| compound | symmetry | case | method | remark | E_vac − E_VBM [eV] | observed |
|---|---|---|---|---|---|---|
| Mo2SSeTe2 | No. 8 | ultrathin sheet, 2 layers | r2SCAN+D3(BJ) | doubtful | 5.2 | - |
| Cs2OsO2F4(010) surface | No. 12 | 9.5 Å film | HSEsol+SOC | - | 6.3 | - |
| Pb2CdO2I2 | No. 12 | ultrathin sheet, 1 layer | r2SCAN+rVV10 | - | 5.9 | - |
| BaAgBiTe3 | P21/m | (010) surface, 6.8 Å film | GGA-PBEsol | - | 4.4 | - |
| lithium barium tantalum nitride (Li3Ba2TaN4) | No. 15 | (001) facet, 4.8 Å film | HSE06 hybrid DFT | - | 2.8 | - |
| ScSiSe3 | - | Tl substituting for Si in a sheet, 1 in 8 | r2SCAN+D3(BJ) | - | 5.9 | - |
| GaAl3BAs5(11-20) surface | No. 160 | 7.8 Å film | GGA-PBEsol | - | 5.2 | - |
| Pt4S3Se5 | - | sheet | HSE06 hybrid DFT | doubtful | 6.3 | - |
| Ba2MgAsSb(100) surface | No. 36 | 4.7 Å film | GGA-PBEsol | - | 2.6 | - |
| ceria (CeO2) | Fm-3m | (111) surface, 9.3 Å film | HISS | - | 7.8 | CeO2 (Fm-3m): ionisation energy 7.55 eV (film, (111) face, photoelectron spectroscopy) |
| cadmium mercury telluride (CdHgTe2) | No. 122 | (110) facet, 9.2 Å film | BLYP | - | 4.8 | - |
| Sn2Ge3SeTe4(100) surface | No. 44 | 6.3 Å film | r2SCAN meta-GGA | - | 4.6 | - |